compound; space group; case; measured; method; remark; theoretical band gap [eV]
Sn3PtS3Se5; #156; -; -; vdW-DF2; doubtful: the gap is so narrow that the bands may be crossed or inverted; 0.11
ordered Si2.5Ge1.5C; #160; under an applied pressure of 4 GPa; -; HSE06 hybrid DFT; -; 0.00
Ge4SiC3; #156; -; -; OFR2; -; 0.00
Ti2PtSi2; #71; -; -; AM05; -; 0.00
AlGaSe5; #82; under an applied pressure of 2 GPa; -; HSE06 hybrid DFT; -; 2.35
CoPd2Ni; #123; -; -; HISS; doubtful: it relaxed to a cell whose proportions differ from the given one's by over 8%; 0.00
BaIn2O4; #182; -; BaIn2O4 (monoclinic, P21/c): band gap = 2.8 eV (powder, diffuse reflectance); HISS+SOC; -; 3.54
Nb2ZnC; #194; (10-10)-plane biaxial strain: +2%; -; HSE06 hybrid DFT; -; 0.00
TaMnCoAl; #216; under an applied pressure of 1.5 GPa; -; r2SCAN0; -; 2.43
VHfS4; P-6m2; -; -; HSE06+D3(BJ); -; 0.00
stannite Cu2ZnGeTe4; -; uniaxially strained by -4.5% along [110]; -; HISS; -; 0.46
RuSi2; I4/mcm; on the lattice of CoSi2; -; BLYP+SOC; -; 0.00
Ag2Te; #19; -; Ag2Te (P21/c): band gap = 0.06 eV (bulk); HSE06 hybrid DFT; -; 0.48
V2H; C2/m; -; VH0.5 (alloy): band gap = 0 eV (a metal, no gap); HSE06 hybrid DFT; -; 0.00
Sc2Co3Ga; #166; -; -; HSE03; -; 0.00
WMnFeAl; #216; (001)-plane biaxial strain: +1%; -; HSE06 hybrid DFT; doubtful; 0.25
Cd2Zn3Se3TeS; #8; -; -; HSE06 hybrid DFT; -; 1.39
VO; #189; -; -; r2SCAN+SOC; -; 0.00
LaInSe2; #160; -; -; HSE06 hybrid DFT; -; 1.72
SrZnInGa2; #5; -; -; HSE06 hybrid DFT; -; 0.00
La3Ni2Au; #123; keeping the Y3Ni2Au lattice; -; GGA-PBEsol; -; 0.00
LiZrRuP; #216; -; -; DD-r2SCANH; -; 1.70
HfPdCuSn; F-43m; -; -; GGA-PBEsol; -; 0.00
MgY2O4; #63; -; -; r2SCAN+D3(BJ); -; 3.81
cubic perovskite CsMgCl3; -; -; CsMgCl3 (P63/mmc): band gap = 8.5 eV; GGA-PBEsol; -; 4.12
Cd3S2Te; #44; -; -; HSE06 hybrid DFT; -; 1.41
BaSnF6; R-3m; -2% uniaxial strain along [11-20]; -; HSE06 hybrid DFT; -; 7.62
MgSe; #156; -; MgSe (zincblende, F-43m): band gap = 4.0 eV; r2SCANh; -; 3.86
CaMg2Se3; #71; -; -; N12-SX; -; 3.15
wurtzite CdSe; #186; -; band gap = 1.75 eV (298 K); HSE06@PBE; -; 1.39
Cs2Pd2PtSe4; #69; (010) plane strained biaxially by +1.5%, remaining dimensions unchanged; -; r2SCAN+D3(BJ); -; 1.25
BeMgCd2Te4; #111; -; -; DFT-LDA; -; 1.29